{"formula": "KBrCl2", "sg": "R-3m", "xc": "AM05", "mean electronic relative permittivity": 2.586, "long-wavelength refractive index (mean over directions)": 1.608, "birefringence (extraordinary less ordinary index)": 0.567}
{"formula": "tetragonal Au1 Cu2 Zn1", "sg": "I-4m2, tetragonal", "xc": "HSEsol", "volume [Å³ per atom]": 13.4}
{"formula": "TlInCd2F4Cl2", "sg": "I4mm", "case": "at 1 GPa", "xc": "mTASK", "theoretical band gap [eV]": 3.04}
{"formula": "Sc2Te3", "sg": "C2/c", "case": "at 6 GPa", "xc": "PBEsol", "volume [Å³ per atom]": 25.6, "expt.": "Sc2Te3 (Fddd) at ambient pressure: volume 29.41 Å³/atom (298 K, diffraction)"}
{"formula": "monoclinic Ag2 Al2 Mg1", "sg": "C2/m, monoclinic", "case": "P = 4.5 GPa", "xc": "r2SCAN", "lattice constant a [Å]": 13.07, "lattice constant b [Å]": 4.412, "lattice constant c [Å]": 2.944, "density [g/cm³]": 5.888, "mean distance to the nearest neighbour [Å]": 2.684, "shortest distance from Ag to its first shell of neighbours [Å]": 2.619}
{"formula": "trigonal Mg1 O2 Sr1", "sg": "P3121, trigonal", "case": "keeping the BaMgO2 lattice", "xc": "PBEsol", "lowest optical phonon at the zone centre (negative if imaginary) [cm⁻¹]": 54.70, "mean electronic relative permittivity": 3.410, "long-wavelength refractive index (mean over directions)": 1.847, "birefringence (extraordinary less ordinary index)": 0.018}
{"formula": "monoclinic Fe3 Mn1 Ni2 Pt6", "sg": "C2/m, monoclinic", "xc": "PBEsol", "remark": "not the ground state", "density [g/cm³]": 15.64, "mean distance to the nearest neighbour [Å]": 2.621, "lattice constant a [Å]": 7.644, "lattice constant b [Å]": 7.320, "lattice constant c [Å]": 6.052, "β of the conventional cell [°]": 108.7}
{"formula": "rhombohedral B5 In2 N6 P1", "sg": "R3m, rhombohedral", "xc": "r2SCAN", "density of states within about 0.4 eV of the Fermi level [states/eV per atom]": 0.123}